According to r²SCAN, Ti2Ga in I4/mmm, #139 has an energy of formation of -0.4 eV per atom. Measurements on Ti2Ga (P63/mmc) find a formation enthalpy of -117 kJ/mol, or -0.4042 eV/atom (powder, 298 K, direct synthesis calorimetry). According to PBEsol, ZnSnBi2 in R3m, #160 has an energy of formation of 0.1 eV per atom. According to optB88-vdW, Sc2ZrN2 in R-3m has an energy of formation of -1.8 eV per atom. At the PBEsol level, TiNbMoSi6 in P2, #3 shows an energy of formation of -0.6 eV per atom. According to r2SCAN+D3(BJ), ScPd2InGa2 in P-3m1 has an energy of formation of -0.7 eV per atom. According to HSE06, VCo3Ga2 in P4/mmm has an energy of formation of 0.0 eV per atom. According to PBEsol, Ta2NbGe6 in C222, #21 has an energy of formation of -0.4 eV per atom. According to vdW-DF2, Ti3Fe in Immm has an energy of formation of -0.2 eV per atom. At the r²SCAN level, Pb2GeSSe5 in P3m1 (remark: doubtful: it includes the strain energy of another functional's geometry) shows an energy of formation of -0.1 eV per atom. According to r2SCAN+D3(BJ), Ti3SeS5 in P31m, #157 has an energy of formation of -1.5 eV per atom. At the PBEsol level, SnHgTeSe in Cm, #8 shows an energy of formation of -0.2 eV per atom. According to mBEEF, Sc2Mn3Ir in R-3m, #166 (remark: doubtful: it includes the strain energy of another functional's geometry) has an energy of formation of -0.2 eV per atom. At the PET-OMat-S (machine-learned potential) level, SrCu2SiTe4 in I222, #23 shows an energy of formation of -0.4 eV per atom. According to rVV10, Al5GaTe6 in Cm, #8 has an energy of formation of -0.4 eV per atom. According to PBEsol, Cu2InSnSb2 in R3m, #160 has an energy of formation of 0.0 eV per atom. At the r2SCAN+D3(BJ) level, wurtzite-derived Mg2SbN3 shows an energy of formation of -0.6 eV per atom. According to LAK, SnGe3 in P-4m2 has an energy of formation of 0.1 eV per atom. At the r²SCAN level, NaBiS2 (sodium bismuth sulfide) in R3m, #160 shows an energy of formation of -0.8 eV per atom. According to WC, W2MoNi in P4/mmm, #123 has an energy of formation of 0.1 eV per atom. According to WC, AgGaGeSe4 in I-4, #82 has an energy of formation of -0.4 eV per atom. According to PBEsol, SiGe3C4 in Pm, #6 has an energy of formation of 0.8 eV per atom. At the MACE-MPA-0+D3(BJ) (machine-learned potential) level, LaY3Ag4Te8 in P1, #1 shows an energy of formation of -0.9 eV per atom. At the HSE06 level, Au2Al in Cmmm shows an energy of formation of -0.3 eV per atom. In experiments on Au2Al (phase not stated), the formation enthalpy is -0.361 eV/atom (298 K). According to r2SCAN-L, Sr2PdAgP2 in P-6m2, #187 has an energy of formation of -0.9 eV per atom.